Computed values

crystal & symmetry & system & method & atomic volume [Å³ per atom] & experiment \\
\hline
BaMg & Cmcm & - & LDA & 36.5 & - \\
rhombohedral graphite (carbon) & - & -2.4% biaxial strain in the (0001) plane & SCAN+rVV10 & 8.3 & unstrained C (R-3m): volume = 8.74 Å³/atom (diffraction) \\
MgZr3Ir2NiAl2 & Amm2 & - & BEEF-vdW & 17.5 & - \\
Zn$_7$Se$_5$Te$_2$ & No. 160 & - & Stillinger-Weber (force field) & 24.5 & - \\
AuLiZn$_6$Pt$_4$ & No. 139 & - & PBEsol & 14.1 & - \\
In3Ga3PAs5 & Pmm2 & - & HISS+SOC & 24.6 & - \\
TiGeAs & No. 107 & - & PBEsol & 15.6 & - \\
TiIrRhSn & I-4m2 & - & HSE06 & 15.4 & - \\
InTi$_2$Si & No. 123 & - & rVV10 & 17.0 & - \\
SnSi$_2$Ge$_3$ & No. 156 & - & PET-OMat-S (machine-learned potential) & 24.5 & - \\
Pd$_2$In$_4$LiSr & No. 71 & - & SG4 & 21.6 & - \\
silicon phosphide & No. 160 & at 2 GPa & rev-vdW-DF2 & 19.4 & SiP (Cmc21) at ambient pressure: volume = 20.64 Å³/atom (293 K, diffraction) \\
InMg$_2$SbO$_6$ & No. 146 & - & LDA & 11.0 & - \\
Pt$_3$Ru$_2$ & No. 166 & +1.6% biaxial strain in the (0001) plane & HSE06 & 14.7 & - \\
K$_6$B$_2$As$_3$P & No. 1 & - & PBEsol & 29.7 & - \\
Mg3PtPd2 & P4/mmm & - & HSE06 & 15.7 & - \\